compound, system, method, result, experimental value
merenskyite (palladium ditelluride), -1.2% biaxial strain in the (0001) plane, GGA-PBEsol, "density of states within about 0.2 eV of the Fermi energy 0.481 states/eV per atom; average Fermi velocity 6.801 10⁵ m/s; intraband plasma frequency ωp (isotropic average) 5.791 eV; ħω_p,ab 5.929 eV; unscreened plasma frequency along c 5.504 eV; bulk resistivity × MFP, directional mean 12.72 10⁻¹⁶ Ω m²", "PdTe2 (P-3m1): plasma energy 4.5 eV (roughly, in the basal plane, at a low temperature, from the optical conductivity's spectral weight, on a single crystal); unstrained PdTe2 (P-3m1): plasma energy 4.5 eV (in the basal plane, 10 K, infrared reflectivity)"
fcc platinum, at 1.5 GPa, PW91, "density of states within about 0.2 eV of the Fermi energy 1.796 states/eV per atom; average Fermi velocity 4.295 10⁵ m/s; intraband plasma frequency ωp (isotropic average) 8.861 eV; bulk resistivity × MFP, directional mean 3.487 10⁻¹⁶ Ω m²", Pt (Fm-3m) at ambient pressure: plasma energy 5.1 eV